Simulation summary

Within MACE-MPA-0 (machine-learned potential), rhombohedral NaTbO2 [R-3m] is found to have an E_form of -2.92 eV/atom.
rhombohedral Na4ZnP2 [R-3m] was studied in HSE12, where its calculated smallest direct gap equals 1.973 eV.
Within CHGNet 0.3.0 (machine-learned potential), tetragonal V5Mo3 [P4/mmm] is found to have a cell volume per atom of 14.2 Å³ per atom.
rhombohedral Li2SiWO6 [R3] was studied in r²SCAN, where its E_form equals -2.48 eV/atom.
Within TPSS, tetragonal SrAgTeBr [P4/nmm] is found to have a cell volume per atom of 28.4 Å³ per atom.
Within PBEsol, cubic YNiAu4 [F-43m] is found to have an electronic DOS in a window of about ±0.2 eV centered on the Fermi energy of 0.651 states/eV per atom.
Within r²SCAN, α-TeVO4 (+1.5% biaxial strain parallel to (100), zero out-of-plane strain) is found to have a highest spin moment of any atom of 1.042 μB, a ΔE vs. the undeformed cell of 3.410 meV per atom and an average in-plane stress (tensile positive) of 3.243 GPa.
Within HSE06, tetragonal CsHBr2 [I4/mcm] is found to have a calculated smallest direct gap of 5.658 eV.
Within PET-OMat-S (machine-learned potential), monoclinic Cr3Hf2Ta3C8 [P2/m] (+1.5% uniaxial strain parallel to [001]) is found to have a ΔE vs. the undeformed cell of 2.377 meV per atom and a longitudinal stress in uniaxial tension (+) or compression (−) of 4.798 GPa.
monoclinic P4SO6 [P21/c] (P = 2 GPa) was studied in rVV10, where its hole effective mass (harmonic mean over directions) equals 0.758 mₑ.
tetragonal ordered Ba0.5Ca0.5MoO4 [I-4] was studied in LDA, where its calculated band gap equals 3.54 eV.
C4H8N10O8 [P-1] (at 6 GPa) was studied in LDA, where its cell volume per atom equals 7.6 Å³ per atom. When C4H8N10O8 (P-1) at ambient pressure is measured, the volume is 9.79 Å³/atom (296 K, diffraction).
Within HSE06, Al3S4 [Cmmm] is found to have a calculated band gap of 0.00 eV.
Within OFR2, Ti2TaMoGe2 [Pmc21] (on the lattice of Hf2TaMoGe2) is found to have an electronic DOS in a window of about ±0.4 eV centered on the Fermi energy of 0.439 states/eV per atom.
Within PET-MAD-S 1.6 (machine-learned potential), PbTe [Cmcm] is found to have a Hill shear modulus of 19.89 GPa, a modulus of elasticity (Hill average) of 50.96 GPa, a ΔE relative to the NiAs-type structure of 0.000 meV per atom, a Poisson's ratio (Hill) of 0.281, a polycrystalline longitudinal sound velocity of 2.887 km/s and a speed of sound (shear waves, polycrystal) of 1.593 km/s. In the lab, PbTe (Fm-3m) shows a Poisson's ratio of 0.26 and a longitudinal speed of sound of 2807 m/s. In the lab, PbTe (NaCl type, Fm-3m) shows a transverse speed of sound of 1600 m/s, or 1.6 km/s. In the lab, PbTe (cubic, Fm-3m) shows a shear modulus of 22 GPa (polycrystal, 293 K) and a Young's modulus of 56 GPa (polycrystal, 293 K, isotropic average from single-crystal data).
Within PBEsol+D3(BJ), hexagonal LiAgC2 [P-6m2] is found to have an elastic constant C33 of 487.8 GPa, an elastic constant C44 of 1.96 GPa and a Poisson's ratio (Hill) of 0.322.